First-principles data

BaGaH<sub>5</sub> in F-43m by r2SCAN => ΔH<sub>f</sub> -0.3 eV per atom
Ti<sub>3</sub>MoWAl in I4/mmm by PBEsol => ΔH<sub>f</sub> -0.2 eV per atom
ZnHgSe<sub>2</sub> in Cmmm by PET-MAD-S 1.6 (machine-learned potential) => ΔH<sub>f</sub> -0.5 eV per atom
Pd<sub>3</sub>In in P6<sub>3</sub>/mmc by PET-MAD-S 1.6 (machine-learned potential) => ΔH<sub>f</sub> -0.5 eV per atom; vs observed: Pd3In (I4/mmm): formation enthalpy = -212.6 kJ/mol (powder, 320 K, liquid-tin solution calorimetry)
TaNb<sub>2</sub>W<sub>2</sub>V in Cmmm by PET-OMAD-S (machine-learned potential) => ΔH<sub>f</sub> 0.0 eV per atom
NaLaIn2Cl6 in R3 by vdW-DF-cx => ΔH<sub>f</sub> -1.9 eV per atom
CsNaMgSe2 in I-4m2 by HSE06 => ΔH<sub>f</sub> -1.3 eV per atom
W<sub>2</sub>VSi<sub>2</sub>C<sub>5</sub> in P3m1 by HSE06 => ΔH<sub>f</sub> 0.3 eV per atom